DFT results

TPSS gives c-BP (uniaxial strain ∥ [111]: -1%) a volume of 11.6 Å³/atom. Measurements on unstrained BP (F-43m) find a volume of 11.77 Å³/atom (diffraction).

DFT (LDA) predicts that ordered Mg0.5Cd0.5Te in P3m1 has a volume of 32.4 Å³/atom.

PET-OMat-S (machine-learned potential) predicts that TiCl2 in Fm-3m has a volume of 20.4 Å³/atom.

PET-MAD-S 1.6 (machine-learned potential) predicts that half-Heusler SnNiHf in F-43m has a volume of 18.6 Å³/atom. In the lab, it shows a volume of 18.77 Å³/atom (diffraction).

DFT-PBE gives ordered Ba0.5Sr0.5Cl2 in P4/mmm a volume of 31.4 Å³/atom.

DFT (LDA) predicts that SnCr3 in Pm-3n has a volume of 12.9 Å³/atom.

LAK gives Heusler InPd2Lu a volume of 19.7 Å³/atom.

DFT (r2SCAN) predicts that Ag in Fm-3m has a volume of 17.3 Å³/atom. Measurements on it find a volume of 16.87 Å³/atom (diffraction).

DFT (r2SCAN) predicts that Ge2SiC in P-4m2 has a volume of 16.4 Å³/atom.

Tersoff (force field) gives ordered Si0.5Ge0.5 in P-6m2 ((0001) plane strained biaxially by +3.6%) a volume of 22.5 Å³/atom.

DFT-PBEsol predicts that Ca2NCl in R-3m has a volume of 18.5 Å³/atom.

PBE+D3(BJ) predicts that antiperovskite Ca3NSb has a volume of 22.4 Å³/atom. Experiment gives Ca3NSb (Pm-3m) a volume of 22.87 Å³/atom (diffraction).

PET-OMAD-S (machine-learned potential) gives AlAg in I41/amd a volume of 16.1 Å³/atom. Measurements on AlAg (R-3m) find a volume of 17.18 Å³/atom (diffraction).

DFT (r2SCAN) gives C15 Ni2Ca a volume of 15.0 Å³/atom.

Stillinger-Weber (force field) predicts that Zn2CdS2Te in P3m1 has a volume of 24.4 Å³/atom.

PET-OMAD-S (machine-learned potential) predicts that O3-RhNaO2 has a volume of 10.7 Å³/atom. As measured, it has a volume of 10.75 Å³/atom (diffraction).